Within r2SCAN+rVV10, TaMoS (space group P4/nmm) is found to have a density of 10.36 g/cc, a cohesive energy Ec of 6.38 eV atom⁻¹ and a N(EF) of 0.713 per eV per atom.
Si₉O₁₆(OH)₄ (space group C2) was studied in r2SCAN+rVV10, where its average volume per atom equals 11.8 Å³/atom.
NaZnAs (space group P6̄m2) was studied in r2SCAN+rVV10, where its Debye average elastic wave velocity (vm) equals 2.10 km s⁻¹, its max. P-wave velocity VP over all directions equals 5.84 km s⁻¹, its min. single-crystal sound speed (all directions) equals 1.15 km s⁻¹, its acoustic impedance Z (polycrystal) equals 16.8 MRayl and its minimum lattice thermal conductivity at 300 K (Cahill model) equals 0.57 W m-1 K-1.
YGa (space group Cmcm) was studied in DFT (r2SCAN), where its enthalpy of formation equals -0.76 eV atom⁻¹. Experimentally, it has a formation enthalpy of -140 kJ/mol (powder, high-temperature direct synthesis calorimetry).
WMnSb (space group F-43m) was studied in hybrid DFT (HSE06), where its calculated energy band gap equals 0.26 eV.
Within r2SCAN+U, Fe2VO4F2 (space group P21) is found to have an enthalpy of formation of -2.21 eV atom⁻¹.
Within HSEsol, zinc-blende CdTe (space group F-43m) is found to have a magnetization M of 0.00 Bohr magnetons per atom.
Within DFT (r2SCAN), LaB₇C (space group P3̄m1) is found to have a magnetization M of 0.00 Bohr magnetons per atom.
WOsIr₃Cu₅ (space group P4/mmm) (without spin polarization) was studied in DFT (PBE), where its density equals 15.70 g/cc, its cohesive energy Ec equals 5.71 eV atom⁻¹ and its N(EF) equals 0.51 per eV per atom.
Within hybrid DFT (HSE06), CsGaCl4 (space group I-4) is found to have a calculated minimum direct energy gap of 6.21 eV.
Within DFT (r2SCAN), HfCoP (space group Pnma) is found to have a magnetization M of 0.00 Bohr magnetons per atom.
Within DFT (PBE), TmPtIn (space group P-62m) is found to have a rigidity modulus of 32.9 GPa and a Young's modulus of elasticity of 89 GPa.
Within DFT (r2SCAN), Li₂ZnGe₃ (space group P3m1) is found to have an enthalpy of formation of -0.22 eV atom⁻¹.
Within DFT (r2SCAN), BePO₃F (space group R3) is found to have an optical dielectric constant calculated with r2SCAN of 1.76.
Within DFT (PBE), YIr₃ (space group Pm3̄m) is found to have an enthalpy of formation of -0.39 eV atom⁻¹.
Within DFT (r2SCAN), MgZr₂SiSb₂ (space group P4̄m2) is found to have an enthalpy of formation of -0.41 eV atom⁻¹.